Calculated properties

TeSe3O8 (space group Pm), uniaxial strain ∥ [010]: +1% by DD-r2SCANH → strong-absorption onset (α = 10 μm⁻¹) 5.967 eV, reflectivity R(λ = 589 nm) 11.12 %, 589 nm refractive index 2.001, extinction coefficient k at 589 nm 0.000, 193 nm refractive index 3.097, extinction coefficient k at 193 nm 0.667
MgBe7S5Se3 (space group P3m1) by HSE → strong-absorption onset (α = 10 μm⁻¹) 5.738 eV, reflectivity R(λ = 589 nm) 15.49 %, 589 nm refractive index 2.298, extinction coefficient k at 589 nm 0.000, 193 nm refractive index 3.624, extinction coefficient k at 193 nm 0.625
calcite-type GaBO3, fixed IrBO3 cell by GGA-PBEsol → strong-absorption onset (α = 10 μm⁻¹) 5.415 eV, reflectivity R(λ = 589 nm) 11.18 %, 589 nm refractive index 2.005, extinction coefficient k at 589 nm 0.000, 193 nm refractive index 2.318, extinction coefficient k at 193 nm 0.893
AgAlS2O8 (space group C2/m) by r2SCAN0 → strong-absorption onset (α = 10 μm⁻¹) 9.543 eV, reflectivity R(λ = 589 nm) 4.862 %, 589 nm refractive index 1.566, extinction coefficient k at 589 nm 0.000, 193 nm refractive index 1.662, extinction coefficient k at 193 nm 0.000
chalcopyrite CuAlS2, (110) biaxial strain, ε = -1% by GGA-PBEsol → strong-absorption onset (α = 10 μm⁻¹) 2.989 eV, reflectivity R(λ = 589 nm) 25.02 %, 589 nm refractive index 2.999, extinction coefficient k at 589 nm 0.089, 193 nm refractive index 3.074, extinction coefficient k at 193 nm 1.637 [measured: unstrained CuAlS2 (chalcopyrite, I-42d): refractive index 2.4]
fergusonite LuNbO4, (001) biaxial strain, ε = +1.5% by HSE → strong-absorption onset (α = 10 μm⁻¹) 5.789 eV, reflectivity R(λ = 589 nm) 13.45 %, 589 nm refractive index 2.158, extinction coefficient k at 589 nm 0.000, 193 nm refractive index 3.082, extinction coefficient k at 193 nm 0.890
In4AlP4Sb (space group Imm2), (001) biaxial strain, ε = -3% by GGA-PBEsol → strong-absorption onset (α = 10 μm⁻¹) 2.099 eV, reflectivity R(λ = 589 nm) 36.54 %, 589 nm refractive index 3.997, 193 nm refractive index 1.036, extinction coefficient k at 193 nm 2.388
RbAlS2 (space group C2/c) by r²SCAN → strong-absorption onset (α = 10 μm⁻¹) 5.050 eV, reflectivity R(λ = 589 nm) 10.74 %, 589 nm refractive index 1.975, extinction coefficient k at 589 nm 0.000, 193 nm refractive index 2.732, extinction coefficient k at 193 nm 1.050
Ga6As5Sb (space group Pm) by HSE → strong-absorption onset (α = 10 μm⁻¹) 2.352 eV, reflectivity R(λ = 589 nm) 35.02 %, 589 nm refractive index 3.878, extinction coefficient k at 589 nm 0.277, 193 nm refractive index 1.704, extinction coefficient k at 193 nm 2.849
KAgPtF6 (space group P312), (0001) biaxial strain, ε = +2% by r²SCAN → strong-absorption onset (α = 10 μm⁻¹) 2.530 eV, reflectivity R(λ = 589 nm) 7.752 %, 589 nm refractive index 1.772, extinction coefficient k at 589 nm 0.000, 193 nm refractive index 1.523, extinction coefficient k at 193 nm 0.528
Th4N2Sb2SO (space group C222) by v2-sregTM → strong-absorption onset (α = 10 μm⁻¹) 1.027 eV, reflectivity R(λ = 589 nm) 39.34 %, 589 nm refractive index 3.976, extinction coefficient k at 589 nm 1.207, 193 nm refractive index 1.553, extinction coefficient k at 193 nm 1.717
AlNbF8 (space group Amm2) by DD-RSH-CAM → strong-absorption onset (α = 10 μm⁻¹) 11.19 eV, reflectivity R(λ = 589 nm) 2.706 %, 589 nm refractive index 1.394, extinction coefficient k at 589 nm 0.000, 193 nm refractive index 1.442, extinction coefficient k at 193 nm 0.000
PbHfS3 (space group R-3), on the lattice of BaHfS3 by HSE12 → strong-absorption onset (α = 10 μm⁻¹) 3.057 eV, reflectivity R(λ = 589 nm) 25.17 %, 589 nm refractive index 3.014, extinction coefficient k at 589 nm 0.000, 193 nm refractive index 1.718, extinction coefficient k at 193 nm 1.649
AgVO3 (space group R-3) by GGA-PBEsol → strong-absorption onset (α = 10 μm⁻¹) 1.665 eV, reflectivity R(λ = 589 nm) 40.19 %, 589 nm refractive index 3.727, extinction coefficient k at 589 nm 1.607, 193 nm refractive index 2.043, extinction coefficient k at 193 nm 1.367
La2MoWN6 (space group R3), on the lattice of Lu2MoWN6 by HSE → strong-absorption onset (α = 10 μm⁻¹) 2.312 eV, reflectivity R(λ = 589 nm) 38.55 %, 589 nm refractive index 4.266, extinction coefficient k at 589 nm 0.199, 193 nm refractive index 1.857, extinction coefficient k at 193 nm 1.516
Mg2Ta2O7 (space group C2/m), -1.5% uniaxial deformation along [100], cell otherwise fixed by GGA-PBEsol → strong-absorption onset (α = 10 μm⁻¹) 4.517 eV, reflectivity R(λ = 589 nm) 11.93 %, 589 nm refractive index 2.055, extinction coefficient k at 589 nm 0.000, 193 nm refractive index 2.442, extinction coefficient k at 193 nm 0.694
MgGa2GeO6 (space group R3) by GGA-PBEsol → strong-absorption onset (α = 10 μm⁻¹) 4.341 eV, reflectivity R(λ = 589 nm) 12.29 %, 589 nm refractive index 2.080, extinction coefficient k at 589 nm 0.000, 193 nm refractive index 2.443, extinction coefficient k at 193 nm 0.531
Bi4Ge3O12 (space group I4/mmm) by rev-vdW-DF2 → strong-absorption onset (α = 10 μm⁻¹) 3.478 eV, reflectivity R(λ = 589 nm) 22.36 %, 589 nm refractive index 2.794, extinction coefficient k at 589 nm 0.041, 193 nm refractive index 2.414, extinction coefficient k at 193 nm 1.934 [measured: Bi4Ge3O12 (I-43d): refractive index 2.15 (quoted scintillator value)]
C6H4N2O4 (space group P21/c) by r2SCAN+D3(BJ) → strong-absorption onset (α = 10 μm⁻¹) 2.834 eV, reflectivity R(λ = 589 nm) 13.10 %, 589 nm refractive index 2.134, extinction coefficient k at 589 nm 0.000, 193 nm refractive index 1.621, extinction coefficient k at 193 nm 0.928
HfTa2WO10 (space group P4), 10 GPa by GGA-PBEsol → strong-absorption onset (α = 10 μm⁻¹) 3.659 eV, reflectivity R(λ = 589 nm) 19.00 %, 589 nm refractive index 2.546, extinction coefficient k at 589 nm 0.002, 193 nm refractive index 2.072
Sn3CdS4 (space group P-43m) by HSE → strong-absorption onset (α = 10 μm⁻¹) 1.915 eV, reflectivity R(λ = 589 nm) 28.66 %, 589 nm refractive index 3.183, extinction coefficient k at 589 nm 0.591, 193 nm refractive index 1.647, extinction coefficient k at 193 nm 2.084
SiBr4 (space group C2/c) by LDA → strong-absorption onset (α = 10 μm⁻¹) 4.532 eV, reflectivity R(λ = 589 nm) 9.384 %, 589 nm refractive index 1.883, extinction coefficient k at 589 nm 0.000, 193 nm refractive index 1.990, extinction coefficient k at 193 nm 0.849
Li3TaO4 (space group I-43m) by r²SCAN (remark: doubtful: the cell isn't fully relaxed) → strong-absorption onset (α = 10 μm⁻¹) 5.659 eV, reflectivity R(λ = 589 nm) 11.25 %, 589 nm refractive index 2.010, extinction coefficient k at 589 nm 0.000, 193 nm refractive index 2.792, extinction coefficient k at 193 nm 1.493
GeCl3 (space group R-3), 3 GPa by PBEsol0 → strong-absorption onset (α = 10 μm⁻¹) 5.713 eV, extinction coefficient k at 589 nm 0.000